tetragonal GdLiS₂ (space group I4₁/amd) was studied in DFT (r2SCAN), where its computed smallest direct gap equals 2.46 eV. Within hybrid DFT (HSE06), K2PbO3 (space group Cmc21) is found to have a computed smallest direct gap of 2.75 eV. Within r²SCAN+rVV10, NiMnO3 (space group P212121) is found to have a computed smallest direct gap of 0.73 eV. Experiment gives NiMnO3 (rhombohedral, R-3) a band gap of 2.2 eV (nanostructure, UV-visible absorption). Within r²SCAN+U, NaBe2CrO4 (space group R-3m) is found to have a computed smallest direct gap of 3.83 eV. tetragonal LiGeBO₄ (space group I4̄) was studied in DFT (r2SCAN), where its computed smallest direct gap equals 5.85 eV. monoclinic ordered Cs₀.₅Li₀.₅F (space group C2/c) was studied in hybrid DFT (HSE06), where its computed smallest direct gap equals 8.59 eV. Within hybrid DFT (HSE06), Ca3Mn2Bi2Te2 (space group R-3m) is found to have a computed smallest direct gap of 1.62 eV. Within DFT (r2SCAN), trigonal WVGdO₆ (space group P312) is found to have a computed smallest direct gap of 0.66 eV. Within hybrid DFT (HSE06), orthorhombic LiNaRb₂Te₂ (space group Pccm) is found to have a computed smallest direct gap of 3.02 eV. orthorhombic SiH₃I (space group Cmc2₁) was studied in hybrid DFT (HSE06), where its computed smallest direct gap equals 5.23 eV. triclinic Mo₂VS₄ (space group P1̄) was studied in DFT (r2SCAN), where its computed smallest direct gap equals 0.37 eV. orthorhombic V₃OF₅ (space group Pmn2₁) was studied in r²SCAN+U, where its computed smallest direct gap equals 0.79 eV. Within r²SCAN+rVV10, GdWO3N (space group Cc) is found to have a computed smallest direct gap of 3.07 eV. Within hybrid DFT (HSE06), monoclinic RbAs (space group P2₁/c) is found to have a computed smallest direct gap of 1.41 eV. monoclinic AlBe₂SbO₆ (space group C2) was studied in hybrid DFT (HSE06), where its computed smallest direct gap equals 5.36 eV. Within hybrid DFT (HSE06), RhSi3P3 (space group Cm) is found to have a computed smallest direct gap of 1.98 eV. Within DFT (r2SCAN), triclinic Na₄CO₃F₂ (space group P1) is found to have a computed smallest direct gap of 4.26 eV. Within r²SCAN+rVV10, triclinic CaSi₂O₈H₆ (space group P1) is found to have a computed smallest direct gap of 5.77 eV. Within r²SCAN+rVV10, monoclinic Ca₄SbI₅ (space group C2/m) is found to have a computed smallest direct gap of 1.81 eV. Within DFT (r2SCAN), LiSrAuC4 (space group C2) is found to have a computed smallest direct gap of 3.20 eV. Au4P2S6 (space group P1) was studied in hybrid DFT (HSE06), where its computed smallest direct gap equals 2.31 eV. monoclinic Zr₂ScBr₂Cl₅ (space group C2) was studied in hybrid DFT (HSE06), where its computed smallest direct gap equals 0.44 eV. Within hybrid DFT (HSE06), tetragonal SnZn₂Se₄ (space group I4̄2m) is found to have a computed smallest direct gap of 2.06 eV and a mass per unit volume of 5.11 g/cc. Na3MgNbO5 (space group C2/m) was studied in hybrid DFT (HSE06), where its computed smallest direct gap equals 5.10 eV.